DFT results

r²SCAN run on La2CuO4 (lanthanum cuprate) (No. 64), biaxially strained by +1.5% in the (001) plane finished: volume = 13.8 Å³/atom; vs measured: unstrained La2CuO4 (Cmce): volume 13.63 Å³/atom (diffraction)
HSE run on Pb2CdSnTe4 (R3m), -0.5% uniaxial strain along [0001] finished: volume = 32.1 Å³/atom